| compound | space group | case | measured | functional | volume [Å³ per atom] |
|---|---|---|---|---|---|
| Al$_2$Ge | #164 | - | - | LDA | 18.5 |
| Cs$_4$TlI$_4$Cl | #79 | -0.8% uniaxial strain along [100] | - | HSE06 | 54.2 |
| CaCdGa3 | I-4m2 | - | - | HSE06 | 21.3 |
| GaAl3N3P | Amm2 | at 3 GPa | - | vdW-DF3-opt2 | 12.7 |
| ScZnAlO4 | Imma | - | - | PBEsol | 10.6 |
| Pb$_4$SnSTe$_4$ | #166 | - | - | PET-OMAD-S (machine-learned potential) | 31.3 |
| WRu$_3$ | #221 | - | - | HSE06 | 13.8 |
| stannite-type Cu$_2$ZnSiSe$_4$ | - | - | - | PBEsol | 20.7 |
| P$_2$Te$_2$SeS | #2 | - | - | rev-vdW-DF2 | 26.9 |
| NbW$_3$ | #71 | at 8 GPa | - | PBEsol | 15.6 |
| LiBeAs | #129 | -1.5% biaxial strain in the (100) plane | unstrained LiBeAs (P4/nmm): volume = 14.57 Å³/atom (diffraction) | LDA | 13.3 |
| Nb2TiSiC4 | P3m1 | +2.4% uniaxial strain along [11-20] | - | MS1 | 13.0 |
| Ba$_2$SrAu$_3$O$_6$ | #12 | - | - | r2SCAN+D3(BJ)-ATM | 21.8 |
| PdCuGa$_2$ | #123 | - | - | r2SCAN | 14.0 |
| TiMoN | #74 | - | - | r2SCAN | 12.0 |
| BiPTe$_2$I$_2$ | #6 | - | - | PET-OMat-S+D3(BJ) (machine-learned potential) | 33.7 |
| Be$_2$Zn$_3$CdS$_4$Te$_2$ | #1 | - | - | HSE06 | 21.4 |
| AlB | R-3m | - | - | PBEsol | 10.6 |
| Cd$_3$HgSSeTe$_2$ | #8 | - | - | Stillinger-Weber (force field) | 29.9 |
| Zr$_2$OS | #194 | - | - | r2SCAN | 14.7 |
| TiSiO4 | I-4 | +1% biaxial strain in the (001) plane | - | PBEsol | 20.7 |
| Zn$_4$Te$_3$Se | #38 | - | - | r2SCAN | 28.5 |
| La$_6$SbPSe$_4$ | #12 | - | - | r2SCAN | 29.5 |
| Al$_4$P$_3$Sb | #38 | -3.6% uniaxial strain along [100] | - | PBEsol | 22.1 |
| HfAuCuAl | #216 | - | - | LDA | 15.7 |
| Ba$_6$NaCd$_2$In$_3$ | #71 | +1% biaxial strain in the (010) plane | - | PET-OMAD-S (machine-learned potential) | 37.8 |
| TlCdRhCl$_6$ | #149 | - | - | PET-MAD-S 1.6 (machine-learned potential) | 28.8 |
| Sr$_2$SnI$_6$ | #12 | +3% biaxial strain in the (001) plane | - | LDA | 41.8 |
| Sn$_3$SeTe$_2$ | #12 | - | - | N12 | 29.8 |
| Zr$_2$ZnAl | #123 | - | - | optPBE-vdW | 19.1 |
| Ni3In | Pm-3m | - | - | LDA | 12.1 |
| Hf2TiTe6 | P-3m1 | -2% biaxial strain in the (0001) plane | - | r2SCAN+D3(BJ) | 28.6 |